Calculated properties

| formula | symmetry | system | theory | remark | formation energy [eV per atom] | experiment |
|---|---|---|---|---|---|---|
| cubic ScLu3S4 | Pm-3m, cubic | - | MACE-MPA-0 (machine-learned potential) | - | -1.87 | - |
| hexagonal lanthanum oxysulfide | P-3m1, trigonal | - | PBE+D3(BJ) | doubtful: it includes the strain energy of another functional's geometry | -3.29 | formation enthalpy = -1724 kJ/mol, or -3.573 eV/atom (powder, average of compiled experimental values) |
| monoclinic GeHf5N8 | Pm, monoclinic | - | SevenNet-l3i5 (machine-learned potential) | - | -1.30 | - |
| monoclinic W2NbS4Se2 | Cm, monoclinic | - | r2SCAN+rVV10 | doubtful: it includes the strain energy of another functional's geometry | -0.96 | - |
| Al4As3P | P-43m | - | LDA | - | -0.50 | - |
| tetragonal ordered Ba0.5Sr0.5Cu2B2O6 | I422, tetragonal | - | MACE-MPA-0 (machine-learned potential) | not the ground state | -2.04 | - |
| Au2AlGa3 | Pn-3m | - | MACE-MPA-0 (machine-learned potential) | - | -0.28 | - |
| α-tin monoselenide | Pnma, orthorhombic | - | rev-vdW-DF2 | - | -0.48 | formation enthalpy = -83.27 kJ/mol (298 K, Knudsen effusion mass spectrometry) |
| ScAlB2N4 | Pm | - | r²SCAN | - | -1.13 | - |
| monoclinic Al3Ga3AsP5 | Cm, monoclinic | - | PBEsol | - | -0.46 | - |
| monoclinic WNbTe4 | Cm, monoclinic | isolated sheet, thickness 1 layer | PET-MAD-S 1.6 (machine-learned potential) | doubtful: it includes the strain energy of another functional's geometry | -0.29 | - |
| orthorhombic ordered In0.8Al0.2P0.2As0.8 | Imm2, orthorhombic | - | PET-OMat-S (machine-learned potential) | - | -0.28 | - |
| trigonal Al2CuNiPt | P3m1, trigonal | - | PBEsol | - | -0.52 | - |
| trigonal ordered Ga1.5Al0.5ScP3 | P31m, trigonal | - | MACE-MPA-0 (machine-learned potential) | - | -0.59 | - |
| HgSbAsO6 | P312 | - | WC | doubtful: it includes the strain energy of another functional's geometry | -1.11 | - |
| Bi2TeSSe | - | isolated sheet | PBE | - | -0.28 | - |